Calculated properties

Calculations on MgZnO2 [R-3m, rhombohedral] (-1.5% biaxial strain in the (0001) plane ({111} of the parent cubic lattice)) with HSE06+D3(BJ)-ATM yield a calculated largest Eg near the Fermi energy of 4.577 eV and a calculated HOMO-LUMO energy gap ΔEHL of 4.577 eV. Experiment gives Mg0.5Zn0.5O (alloy) a band gap of 4.5 eV (film).
Calculations on orthorhombic SrH2(001) (thickness t = 14.4 Å) with r²SCAN yield a surface energy per unit area of 0.61 J m⁻².
Calculations on a neutral N interstitial in 2H-AlN (biaxially strained by -0.5% in the (0001) plane, cell of 36 atoms) with LAK yield a net magnetic moment of the simulation cell (spin only) of 1 Bohr magnetons and a maximum spin magnetic moment on a single atom of 0.461 Bohr magnetons.
With PBEsol, we obtain for WC-type MoN(11-20) (thickness t = 4.3 Å) a calculated energy band gap of 0.00 eV. When bulk MoN (P63mc) is measured, the band gap is 0 eV (a metal, no gap).
With PBE, we obtain for NiFe [P4mm, tetragonal] a unit-cell parameter a of 2.505 angstrom and a c of 14.42 angstrom.
With PET-MAD-S 1.6 (machine-learned potential), we obtain for the (100) surface of SrSnP [P4/nmm] (6.5 Å film) a surface energy per unit area of 0.77 J m⁻².
With PBEsol, we obtain for B replacing Si (site 1 of 2) in GeSi2N4 [P2_1/m, monoclinic] (1 of 8 replaced) (remark: doubtful: the moment doesn't fit the electron count, so bands are partly filled on this k-mesh) a calculated largest Eg near the Fermi energy of 3.562 eV and a calculated HOMO-LUMO energy gap ΔEHL of 0.000 eV.
With PBE, we obtain for Al replacing Ge in a sheet of GeSe (biaxial ε∥ = +0.75%, doping level 1 in 16) (remark: doubtful: it includes the strain energy of another functional's geometry) a substitution energy of -0.69 eV.
With PBE, we obtain for 2H-SiGe(10-10) (10.3 Å layer with hydrogen surface passivation) a calculated energy band gap of 0.85 eV. In experiments on Si0.5Ge0.5 (alloy, amorphous), the optical gap is 1.43 eV (film, hydrogenated a-Si,Ge:H, about 50 at.% Ge, magnetron sputtered, Tauc plot).
With HSE06, we obtain for PbGeSSe [Pmn2_1, orthorhombic] (remark: doubtful: the step to a band edge, which was taken from another method's bands, may not hold here) a calculated energy band gap of 0.69 eV.
Calculations on a neutral B interstitial in Ga [Cmce] (32-atom cell) with PBE yield a largest host-atom relaxation distance of 0.948 angstrom.
Calculations on Sc2TaNbO8 [Cmmm, orthorhombic] with r2SCAN+D3(BJ)-ATM yield a calculated Eg^dir of 2.784 eV.
With PET-OMat-S (machine-learned potential), we obtain for TaSnS4 [P2/m, monoclinic] (remark: doubtful: it includes the strain energy of another functional's geometry) a formation enthalpy of -0.67 eV atom⁻¹.
Calculations on Si substituting for Sb in rhombohedral SbI3 [R-3] (under -0.5% of biaxial strain in the (0001) plane, 1 in 8) with PBE+D3(BJ) yield a net magnetic moment of the simulation cell (spin only) of 1 Bohr magnetons and a maximum spin magnetic moment on a single atom of 0.232 Bohr magnetons.
Calculations on PdPt3Ge2Si2 [Pm, monoclinic] with PBE yield a formation enthalpy of -0.51 eV atom⁻¹.
Calculations on Cd replacing Al (site 3 of 4) in InAl4Sb5 [Cm, monoclinic] (1 of 12 replaced) with PBEsol yield a calculated HOMO-LUMO energy gap ΔEHL of 0.000 eV.
Calculations on neutral interstitial C in LaIr3 [C2/m, monoclinic] (supercell size: 36 atoms, chemical potential limit: Ir-rich) with r²SCAN (remark: doubtful: it includes the strain energy of another functional's geometry) yield a defect formation enthalpy ΔHf of 2.08 eV.
With LDA, we obtain for Ni2GeSi [Pmc2_1, orthorhombic] a calculated energy band gap of 0.00 eV.
With PBE+D3(BJ), we obtain for SnSi4C3Ge2 [P3m1, trigonal] (remark: doubtful: it includes the strain energy of another functional's geometry) a formation enthalpy of 0.38 eV atom⁻¹.
Calculations on Ga3AsSb2(11-20) [P3m1, trigonal] (thickness t = 6.3 Å) with PBEsol yield a work function Φ of 4.74 eV.
Calculations on Ge replacing Al in Zr6AlSn [Pm-3, cubic] (1 of 4 replaced) with TPSS (remark: doubtful: it includes the strain energy of another functional's geometry) yield a substitution energy of -0.61 eV.
Calculations on a 2D sheet of InSb3Te6 [Cm, monoclinic] (1 monolayer) with PBE+D3(BJ) yield a cleaving energy of 0.47 J m⁻².
With r²SCAN, we obtain for a neutral C vacancy (next to 2 Si) in SnSi4C2Ge3 [Cm] (30-atom cell) (remark: doubtful: the result may have an error that comes from the set-up or the analysis) an average outward displacement of the defect's nearest neighbors of -0.361 angstrom.
With LDA, we obtain for TaNbO5(010) [P2_1/m, monoclinic] (thickness t = 7.7 Å) (remark: doubtful: it includes the strain energy of another functional's geometry) a surface energy per unit area of 0.95 J m⁻².